First-principles data

PBE+D3 run on wurtzite CdTe finished: V/N = 34 Å³/atom [lab value: CdTe (F-43m): volume = 34.01 Å³/atom (diffraction)]
PET-MAD-S 1.6 (machine-learned potential) run on Sc3GaO6 [R3] finished: V/N = 11 Å³/atom
r2SCAN run on TiNb3Mo2C3 [P3m1] finished: V/N = 13 Å³/atom
MACE-MPA-0 (machine-learned potential) run on tetragonal ordered Ge0.5Si0.5S2 [I-4] finished: V/N = 24 Å³/atom
r2SCAN run on orthorhombic Cu2CoSnS4 [Fmm2], +3% uniaxial deformation along [010] finished: V/N = 20 Å³/atom [lab value: unstrained Cu2CoSnS4 (I-42m): volume = 19.63 Å³/atom (diffraction)]
CHGNet 0.3.0 (machine-learned potential) run on tetragonal Sc2O2Se [I4/mmm], under an applied pressure of 3 GPa finished: V/N = 14 Å³/atom
PBE run on monoclinic Ga4B3P7 [Cm], +1.5% uniaxial deformation along [001] finished: V/N = 17 Å³/atom
PBE+U run on CsFeTlF6 [Imma] finished: V/N = 19 Å³/atom
MACE-MPA-0 (machine-learned potential) run on orthorhombic NiGe [Pnma], +1% biaxial strain in the (001) plane finished: V/N = 14 Å³/atom [lab value: unstrained NiGe (Pnma): volume = 13.40 Å³/atom (diffraction)]
rev-vdW-DF2 run on trigonal GeSb4Te7, +1% (0001) biaxial strain finished: V/N = 32 Å³/atom
LDA run on rhombohedral ordered Ga0.5Al0.5P [R3m], -3.6% (0001) biaxial strain finished: V/N = 19 Å³/atom
r2SCAN run on orthorhombic Ba3ZrTi2O9 [Cmm2] finished: V/N = 14 Å³/atom
PET-MAD-S 1.6 (machine-learned potential) run on tetragonal ordered W0.875Mo0.125 [P-4m2], +1% uniaxial deformation along [110] finished: V/N = 16 Å³/atom
revPBE run on CsCl-type RuSi [Pm-3m] finished: V/N = 13 Å³/atom
PBE run on hexagonal Ba3BPO7 [P63mc], -1.5% uniaxial deformation along [0001] finished: V/N = 16 Å³/atom
MACE-MPA-0 (machine-learned potential) run on cubic perovskite SrNbO3 finished: V/N = 14 Å³/atom [lab value: SrNbO3 (Pnma): volume = 13.07 Å³/atom (diffraction)]
PET-MAD-S 1.6+D3(BJ) (machine-learned potential) run on Hf2ZrTiO8 [C222], +1.5% biaxial strain in the (001) plane finished: V/N = 14 Å³/atom
PET-MAD-S 1.6+D3(BJ) (machine-learned potential) run on rhombohedral LuAl3O6 [R3] finished: V/N = 9 Å³/atom
PBEsol run on tetragonal CaGe3Se2S2 [P4/mmm] finished: V/N = 21 Å³/atom
PET-OMat-S (machine-learned potential) run on orthorhombic ordered Cd0.8Hg0.2Se [Imm2] finished: V/N = 30 Å³/atom
PET-MAD-S 1.6+D3(BJ) (machine-learned potential) run on trigonal InGa3Se3S [P3m1], +1.6% (0001) biaxial strain finished: V/N = 25 Å³/atom
AM05 run on tetragonal Mg4NAsCl2 [I-4m2] finished: V/N = 18 Å³/atom
PET-OMat-S (machine-learned potential) run on orthorhombic Ta2O5 [Pmm2], under an applied pressure of 20 GPa finished: V/N = 12 Å³/atom [lab value: Ta2O5 (Pmmm) at ambient pressure: volume = 12.73 Å³/atom (diffraction)]
LDA run on monoclinic In3GaTe2Se2 [Cm], -0.5% uniaxial deformation along [100] finished: V/N = 30 Å³/atom